* MnRu2As (space group Fm-3m): OFR2 V/N 13.4 Å^3/atom
* B3PAsSb (space group Cm): HSE06 computed lowest direct band-gap energy E_dir 1.722 eV
* hexagonal GaPtSc (space group P-6m2): LAK V/N 18.1 Å^3/atom
* Nb4S7Se (space group Cm): HSE06+D3(BJ) computed E_gap 0.00 eV
* MgTiGa2 (space group P4/mmm): PET-MAD-S 1.6 (machine-learned potential) V/N 16.3 Å^3/atom
* monoclinic Ag2CO3 (space group P21/m): r²SCAN lattice parameter a 3.174 Å, unit-cell parameter b 9.658 Å, lattice parameter c 4.907 Å, mass per unit volume 6.100 g/cm^3, avg. NN distance r_NN 1.599 Å, interaxial angle β in the conventional cell 93.64 degrees; vs lab value: a = 4.852, b = 9.549, c = 3.254 Å (295 K, synchrotron X-ray powder diffraction, on the paper's own axes), density = 6.077 g/cm³ (given as specific gravity)
* rhombohedral ordered MgS0.5Se0.5 (space group R-3m), at 10 GPa: r²SCAN (remark: without LO-TO splitting) highest optical phonon frequency at Γ 389 1/cm
* tetragonal In3Sc2Y (space group P4/mmm): PBEsol electrical resistivity at 300 K 40.6 μΩ·cm